Calculated properties

PET-MAD-S 1.6 (machine-learned potential) predicts that PtSb2 (Pa-3) (lattice parameters set to AuSb2 values) (remark: without LO-TO splitting) has a top optical phonon of 180 cm-1. Experimentally, unstrained PtSb2 (Pa-3) has a highest zone-centre phonon of 202 cm⁻¹ (single crystal, 295 K, far-infrared reflectivity). PBE gives Mo2ReS8Ta (P3m1) a calculated band gap of 0.00 eV. PBEsol predicts that NbO8Ta2W (Imm2) ((001)-plane biaxial strain: +0.8%) has a lattice constant a of 7.009 Å, a lattice constant b of 7.012 Å, a lattice constant c of 5.665 Å, a density of 9.145 g/cm³, a mean distance to the nearest neighbour of 2.003 Å and a shortest distance from O to its first shell of neighbours of 1.977 Å. PBE gives wurtzite HgSe (P63mc) a shear modulus (Hill average) of 13.44 GPa, a Young's modulus (Hill average) of 36.46 GPa, an elastic constant C11 of 61.78 GPa, an elastic constant C12 of 36.69 GPa, an elastic constant C13 of 28.00 GPa and an elastic constant C33 of 71.31 GPa. Experimentally, HgSe (F-43m) has a shear modulus of 14.8 GPa (isotropic average of measured elastic constants). LDA (VWN) gives Ga2InLuO6 (P-3m1) a calculated band gap of 1.68 eV. r²SCAN predicts that NaS2Yb (R-3m) (+2% strain applied along the [0001] axis) has a volume of 21.9 Å³/atom. Measurements on unstrained NaS2Yb (R-3m) find a volume of 21.68 Å³/atom (293 K, diffraction). PBE+U predicts that CrLiMo2O8 (P-1) has a volume of 13.8 Å³/atom. PBE predicts that BaCaO6PY (F-43m) has a lowest optical phonon at the zone centre (negative if imaginary) of -55.91 cm⁻¹ and a mean electronic relative permittivity of 4.276. PBE predicts that TiNiGeSi (Pm) (+1.6% biaxial strain in the (001) plane) has a density of states within about 0.2 eV of the Fermi level of 0.616 states/eV per atom, an energy relative to the unstrained cell of 3.686 meV/atom and a mean in-plane stress, positive in tension of 2.527 GPa. PBEsol gives Al2AsGaSb2 (Pm) (+0.75% shear deformation between [010] and [100]) a calculated band gap of 0.31 eV. PBE predicts that NbSbO5 (Cc) has a volume of 12.2 Å³/atom. revPBE gives PdPtSi2 (Pmc21) ((010)-plane biaxial strain: +3.6%) a density of states within about 0.2 eV of the Fermi level of 0.253 states/eV per atom. r²SCAN gives AlLaO4Sr (I4mm) (remark: without LO-TO splitting) a top optical phonon of 666 cm-1. LDA gives Cd4HgSe5 (P63mc) a volume of 27.7 Å³/atom. MACE-MPA-0 (machine-learned potential) gives argutite (GeO2) a shear modulus (Hill average) of 129.6 GPa, a Young's modulus (Hill average) of 320.9 GPa, an elastic constant C11 of 275.3 GPa, an elastic constant C12 of 139.2 GPa, an elastic constant C13 of 146.4 GPa and an elastic constant C33 of 474.8 GPa. In experiments on GeO2 (P42/mnm), the shear modulus is 150 GPa (tetragonal, isotropic average), the Young's modulus is 378 GPa (tetragonal), the C11 is 337.2 GPa (rutile structure, 298 K), the C12 is 188.2 GPa (rutile structure, 298 K), the C13 is 187.4 GPa (rutile structure, 298 K) and the C33 is 599.4 GPa (rutile structure, 298 K). HSE06@PBE predicts that spinel Al2CdS4 has a calculated smallest direct gap of 3.518 eV. Experiment gives Al2CdS4 (tetragonal, I-4) a band gap of 4.2 eV (approximate). PBE predicts that PbSi2Ge3 (Cm) has a lowest optical phonon at the zone centre (negative if imaginary) of 47.02 cm⁻¹. PET-OMat-S (machine-learned potential) predicts that fluorite-type Al2Cu ((001)-plane biaxial strain: -1.5%) has a volume of 15.8 Å³/atom. As measured, unstrained Al2Cu (I4/mcm) has a volume of 14.96 Å³/atom (diffraction). HSE06@PBE gives In3GaN4 (P63mc) (+1% biaxial strain in the (10-10) plane) a calculated smallest direct gap of 1.048 eV. PBE+D3(BJ) predicts that AsClFeZn (Cm) (+2.4% biaxial strain in (001), no Poisson relaxation) has a mean distance to the nearest neighbour of 2.405 Å, a shortest distance from Cl to its first shell of neighbours of 2.462 Å and a longest distance from Cl to its first shell of neighbours of 2.873 Å. PBEsol gives CdNiPd2 (Pmm2) a volume of 14.6 Å³/atom. PBE predicts that GeN8Si4Sn (Pm) ((001)-plane biaxial strain: -0.5%) has a lattice constant a of 7.839 Å, a lattice constant b of 3.020 Å, a lattice constant c of 8.020 Å, a density of 4.163 g/cm³, a mean distance to the nearest neighbour of 1.767 Å and a shortest distance from Ge to its first shell of neighbours of 1.867 Å. SevenNet-l3i5 (machine-learned potential) gives Al2CoNi (Cm) a lowest optical phonon at the zone centre (negative if imaginary) of 158.2 cm⁻¹. PBE predicts that Ta2NbWSe8 (P2/m) has a volume of 21.9 Å³/atom.